zinc indium tin oxide ZnIn2SnO6 (space group Ibca) by HSE06 -> calculated Eg^dir 2.69 eV, calculated energy gap including spin-orbit interaction 2.69 eV
CdGa2Se2S2 (space group C2) by HSE06 -> calculated Eg^dir 2.79 eV
Ba3Sr3Sb2N2 (space group P6_3/mmc) by HSE06 -> calculated Eg^dir 1.38 eV
lithium magnesium vanadium oxide LiMgVO4 (space group Cmcm) by r2SCAN -> calculated Eg^dir 3.96 eV [experiment: band gap 3.43 eV (powder, UV-Vis diffuse reflectance)]
barium silver telluride BaAg2Te2 (space group Pnma) by HSE06 -> calculated Eg^dir 1.47 eV, calculated energy gap including spin-orbit interaction 1.31 eV
samarium lutetium oxide SmLuO3 (space group Pnma) by HSE06 (remark: 4f levels left out) -> calculated Eg^dir 6.11 eV, calculated energy gap including spin-orbit interaction 5.98 eV
Li2MgSi (space group P-43m) by HSE06 -> calculated Eg^dir 0.61 eV
indium aluminum nitride InAlN2 (space group P1), spin-restricted by r2SCAN -> calculated Eg^dir 1.64 eV [experiment: Al0.5In0.5N (alloy, wurtzite, P63mc): optical gap 2.56 eV (film, sputtered on sapphire, degenerate n-type 10^20-10^21 cm-3, Burstein-Moss shifted)]
Ca2Hf7O16 (space group R-3) by HSE06 -> calculated Eg^dir 6.02 eV, calculated energy gap including spin-orbit interaction 5.98 eV
cadmium indium selenide Cd3In2Se6 (space group R3) by r2SCAN+rVV10 -> calculated Eg^dir 1.18 eV
Ag3SbO4 (space group P4_122) by HSE06 -> calculated Eg^dir 1.45 eV
CsGeTaS5 (space group P-1) by HSE06 -> calculated Eg^dir 1.71 eV, calculated energy gap including spin-orbit interaction 1.70 eV [experiment: CsGeTaS5 (triclinic): band gap 1.99 eV]